compound; space group; system; theory; result; measured
KTP-type KTiO(AsO4); -; -; DFT (LDA); ΔEf -2.43 eV/atom; -
cubic BaB6; Pm-3m, No. 221; r2SCAN-optimized structure; hybrid DFT (HSE06); theoretical direct band gap 0.39 eV; -
monoclinic Na6Si3OS8; P2_1/c, No. 14; -; hybrid DFT (HSE06); "length of lattice vector a 6.845 Å; b 14.407 Å; lattice parameter c 17.605 Å; beta 111.52 deg"; -
chalcopyrite MnGeAs2; -; -; BEEF-vdW; spin moment of manganese 3.92 Bohr magnetons; -
rhombohedral CrBr3; R-3, No. 148; -; LAK; spin moment of chromium 2.88 Bohr magnetons; ordered moment = 2.74 μB (rhombohedral layered, for Cr, 6 K, neutron powder diffraction)
cubic PrAs; Fm-3m, No. 225; -; r²SCAN0; volume 28.2 Å3/atom; volume = 26.96 Å³/atom (diffraction)
KI; Fm-3m; -; revPBE+D3; incompressibility 12 GPa; bulk modulus = 11.7 GPa (rocksalt, 293 K)
zinc-blende AlP; -; -; B3LYP; "elastic tensor component C33 134 GPa; elastic tensor component C44 68.6 GPa; elastic tensor component C66 68.6 GPa"; -